First-principles data

Calculations on Hg₄SnS₄Te (R3m) with DFT-r2SCAN (remark: without LO-TO splitting) yield a highest Γ-point phonon frequency of 215 cm-1.
Calculations on Sc₃Y₂GaN₆ (P6̄m2) with DFT-r2SCAN (remark: without LO-TO splitting) yield a highest Γ-point phonon frequency of 782 cm-1.
Calculations on TiSn2S5Se (P3m1) with MACE-MPA-0+D3(BJ) (machine-learned potential) (remark: without LO-TO splitting) yield a highest Γ-point phonon frequency of 359 cm-1.
With spline MEAM (force field), we obtain for open-framework Si (Si24) (uniaxially strained by +1.6% along [010]) (remark: without LO-TO splitting) a highest Γ-point phonon frequency of 567 cm-1. As measured, unstrained Si (diamond cubic, Fd-3m) has a highest zone-centre phonon of 520 cm⁻¹ (single crystal, micro-Raman).
Calculations on MoPt2 (I4/mmm) (on the lattice of TaPt2) with DFT-PBEsol (remark: without LO-TO splitting) yield a highest Γ-point phonon frequency of 152 cm-1.
Calculations on AlBNAs (Pmm2) (lattice parameters set to AlBNP values) with PET-MAD-S 1.6 (machine-learned potential) (remark: doubtful: it relaxed to a cell whose proportions differ from the given one's by over 8%; without LO-TO splitting) yield a highest Γ-point phonon frequency of 840 cm-1.
Calculations on Nb₅Mo (P4/mmm) with DFT-r2SCAN (remark: without LO-TO splitting) yield a highest Γ-point phonon frequency of 236 cm-1.
Calculations on Ni2Al (I4/mcm) (at 8 GPa) with DFT-HSE06 (remark: without LO-TO splitting) yield a highest Γ-point phonon frequency of 560 cm-1.
With DFT-r2SCAN, we obtain for TiRh₂Al₃ (P4/mmm) (biaxially strained by -0.75% in the (001) plane) (remark: without LO-TO splitting) a highest Γ-point phonon frequency of 393 cm-1.
With DFT (LDA), we obtain for MnCu2Al Heusler alloy (Fm-3m) (remark: without LO-TO splitting) a highest Γ-point phonon frequency of 301 cm-1.
Calculations on AgCu₄ (I4/m) with DFT-r2SCAN (remark: without LO-TO splitting) yield a highest Γ-point phonon frequency of 213 cm-1.
Calculations on Cd₃ZnSTe₃ (R3m) (+3% biaxial strain in (112̄0), no Poisson relaxation) with PET-OMat-S+D3(BJ) (machine-learned potential) (remark: without LO-TO splitting) yield a highest Γ-point phonon frequency of 247 cm-1.
Calculations on CaLaAgCu (F-43m) with DFT (LDA) (remark: without LO-TO splitting) yield a highest Γ-point phonon frequency of 176 cm-1.
With DFT-r2SCAN, we obtain for ordered GaP₀.₂₅Sb₀.₇₅ (Cm) (biaxially strained by -2.4% in the (001) plane) (remark: without LO-TO splitting) a highest Γ-point phonon frequency of 334 cm-1.
Calculations on ScPS (P4/nmm) (lattice parameters set to ScAsS values) with PET-OMat-S (machine-learned potential) (remark: without LO-TO splitting) yield a highest Γ-point phonon frequency of 252 cm-1.
Calculations on pyrite-type PbO2 (Pa-3) with WC (remark: without LO-TO splitting) yield a highest Γ-point phonon frequency of 527 cm-1. Experiment gives PbO2 (P42/mnm) a highest zone-centre phonon of 653 cm⁻¹ (Raman).